dicopper antimonide (Cu₂Sb), (001) film, ca. 12 Å thick, outermost antimony exchanged for germanium / DFT (PBEsol) / WF: 4.51 eV
WGeSi [I4mm], (110) surface, 6.9 Å film / DFT (PBE) / WF: 4.33 eV
HfNb₂Zr₃C₃N₃ (101̄0) surface [P31m], film thickness 14.3 Å / DFT (PBE) / WF: 3.52 eV
molybdenum (Mo) [Im3̄m], (001) facet, film thickness 6.3 Å / r2SCAN meta-GGA / WF: 3.76 eV; vs experiment: work function = 4.53 eV (bcc, single crystal, (001) face)
CoNiAl₂ (001) surface [P2₁], film thickness 9.1 Å / r2SCAN meta-GGA / WF: 4.45 eV
ruthenium dioxide (RuO₂) [Pa3̄], (001) facet, film thickness 7.2 Å / RPBE / WF: 4.75 eV; vs experiment: RuO2 (P42/mnm): work function = 5 eV
Ti₂PtNiSi₂ (010) surface [Pmc2₁], film thickness 21.7 Å / DFT (PBE) / WF: 4.07 eV
Pd [Fm-3m], (111) surface, 13.4 Å film / DFT (PBEsol) / WF: 5.39 eV; vs experiment: work function = 5.55 eV ((111) face)
PtNiGa₂ (110) surface [P4/mmm], film thickness 4.2 Å / DFT (PBE) / WF: 4.85 eV
δ′-dititanium nitride (110) surface [I4₁/amd], film thickness 10.2 Å / r2SCAN meta-GGA / WF: 3.24 eV
HfTiN₂ (110) surface [P4/mmm], film thickness 6.5 Å / DFT (PBE) / WF: 2.39 eV
LiCd, (111) film, about 8 Å thick, with In for the outermost Cd / DFT (PBEsol) / WF: 4.26 eV
WMo (010) surface [Cmmm], film thickness 9.0 Å / r2SCAN meta-GGA / WF: 4.78 eV
RuNiAl₂, (110) film, ca. 10 Å thick, outermost aluminum exchanged for germanium / DFT (PBEsol) / WF: 4.77 eV
Pt₃Se₄Te₂ [P3m1], sheet, 2 ML / DFT-LDA (remark: doubtful) / WF: 5.42 eV
Sb2Te3 [Immm], (100) surface, 8.6 Å film / DFT (PBEsol) (remark: doubtful: the cells may differ in a second way, such as a distortion that only some of them made, so their differences needn't come from the stated change) / WF: 4.44 eV; vs experiment: Sb2Te3 (R-3m): work function = 4.45 eV (bulk material)
TaGeSi [P3212], (0001) surface, 11.1 Å film / DFT (PBE) / WF: 4.23 eV
Mo₃ReS₈ [Cm], sheet, 1 layer thick / r2SCAN+rVV10 / WF: 4.51 eV
Ni₃CuSn₂ (112̄0) surface [P6̄m2], film thickness 4.3 Å / DFT (PBE) / WF: 4.39 eV
TiIn [P-6m2], (11-20) surface, 9.3 Å film / r2SCAN meta-GGA (remark: doubtful) / WF: 3.82 eV
TaNbP₂ (010) surface [Imm2], film thickness 8.3 Å / DFT (PBEsol) / WF: 4.79 eV
TaSSe [P6₃mc], sheet, 2 ML / SCAN (remark: doubtful) / WF: 5.65 eV
TiNbSiGe [Cm], (010) surface, 9.1 Å film / WC / WF: 4.25 eV
La₂SbBi (112̄0) surface [R3̄m], film thickness 6.9 Å / DFT (PBE) / WF: 3.47 eV
RhPd₂, (0001) film, roughly 14 Å in thickness, a {111} face of the cubic parent, outermost palladium substituted with nickel / r2SCAN+rVV10 (remark: doubtful) / WF: 4.38 eV
TiCoNiSi6 [I4mm], (100) surface, 3.7 Å film / DFT (PBE) / WF: 4.67 eV
gallium phosphide (GaP) [R3̄m], (0001) facet, film thickness 12.6 Å / PBEsol+D3+SOC / WF: 4.47 eV; vs experiment: GaP (F-43m): work function = 4.7 eV
IrPt₂ (001) surface [Immm], film thickness 4.2 Å / DFT (PBE) / WF: 5.46 eV
VSnS₄ [P2/m], sheet, 2 ML / DFT-LDA / WF: 6.07 eV
Nb2Cr2CN [P4mm], (110) surface, 8.6 Å film / optB88-vdW / WF: 4.17 eV
ThCr2Si2-type BaPd₂As₂ (100) surface [I4/mmm], film thickness 4.5 Å / DFT (PBE) / WF: 3.41 eV
Hf₃CN₂ (101̄0) surface [P6₃22], film thickness 14.2 Å / r2SCAN meta-GGA / WF: 3.91 eV